DFT results

When a Rb2AgTaS4(0 1 0) slab [Fddd, #70] (thickness t = 13.5 Å) is calculated with HSE, the theoretical band-gap energy is 3.00 eV.
We ran TM on SrCaPtAl [R3m, #160] and found that its theoretical band-gap energy is 0.00 eV.
When W2RuNi2Si4 [P3m1, #156] is calculated with HSE, the theoretical band-gap energy is 0.00 eV.
When a Sc3Rh(0 1 0) slab [Pnma, #62] (thickness t = 8.4 Å) is calculated with HSE, the theoretical band-gap energy is 0.00 eV. As measured, bulk Sc3Rh (phase not stated) has a band gap of 0 eV (a metal, no gap).
When a MgZnS2(0 1 0) slab [Pnma, #62] (thickness t = 7.3 Å) is calculated with HSE (remark: doubtful: the cells may differ in a second way, such as a distortion that only some of them made, so their differences needn't come from the stated change), the theoretical band-gap energy is 3.92 eV.
When SrGeF [R-3m] is calculated with r²SCAN, the theoretical band-gap energy is 0.70 eV.
When MgCdHg2Se4 [P-1] is calculated with r²SCAN, the theoretical band-gap energy is 1.49 eV.
When HfMo3 [Immm, #71] is calculated with HSE, the theoretical band-gap energy is 0.00 eV.
When Hf2O [Pnnm, #58] is calculated with TM, the theoretical band-gap energy is 0.00 eV.
We ran rev-vdW-DF2 on LaPtSiGe [Amm2] and found that its theoretical band-gap energy is 0.00 eV.
When Zr2Ta2NbFe [C2/m, #12] is calculated with BEEF-vdW, the theoretical band-gap energy is 0.00 eV.
We ran rMS-RPBEl on a TaAu(1 1 0) slab [P4/mmm, #123] (thickness t = 12.2 Å) and found that its theoretical band-gap energy is 0.00 eV.
We ran HISS on an In4GaPAs4(0 1 0) slab [Cm, #8] (thickness t = 8.4 Å) and found that its theoretical band-gap energy is 1.89 eV.
When a Ta2NbRu2Cu(1 1 0) slab [P4mm, #99] (thickness t = 4.3 Å) is calculated with r²SCAN, the theoretical band-gap energy is 0.00 eV.
When La4PtSeS2 [Imma, #74] is calculated with HSE, the theoretical band-gap energy is 0.00 eV.
We ran MS1 on a ScZrTiAl(1 0 0) slab [P4/nmm, #129] (thickness t = 4.2 Å) and found that its theoretical band-gap energy is 0.00 eV.
When the (101) surface of Y5AuCu4 [P4/mmm] (10.2 Å film) is calculated with HSEsol, the theoretical band-gap energy is 0.00 eV.
We ran HSE on the (101) surface of rutile WO2 [P42/mnm] (4.7 Å film) (remark: doubtful) and found that its theoretical band-gap energy is 0.54 eV.
We ran HSE on a MoCr4(1 0 0) slab [I4/m, #87] (thickness t = 6.5 Å) and found that its theoretical band-gap energy is 0.00 eV.
When a ZnO(1 1 0) slab [I4/m, #87] (thickness t = 11.6 Å) is calculated with HSE, the theoretical band-gap energy is 3.04 eV. When bulk ZnO (P63mc) is measured, the band gap is 3.37 eV (powder, 10 K, photoluminescence).
We ran HSE12 on a TiRh5Zn2(1 0 0) slab [I4/mmm, #139] (thickness t = 9.8 Å) and found that its theoretical band-gap energy is 0.00 eV.
We ran GGA-PBEsol on Ba7Sb4O [C2/m, #12] and found that its theoretical band-gap energy is 0.95 eV.
We ran r2SCAN-L on CV2 [P-3m1] and found that its theoretical band-gap energy is 0.00 eV. In the lab, VC0.5 (alloy, orthorhombic, Pbcn) shows a band gap of 0 eV (a metal, no gap).
We ran DFT-LDA on NiPt2Ag5 [Cmmm, #65] and found that its theoretical band-gap energy is 0.00 eV.